Q: What does DFT (PBE) give for indium(III) nitride (F4̄3m, cubic) (under biaxial strain of +2% in the (111) plane)?
A: The volume is 16.4 Å³/atom.
Experiment gives unstrained InN (P63mc) a volume of 15.39 Å³/atom (diffraction).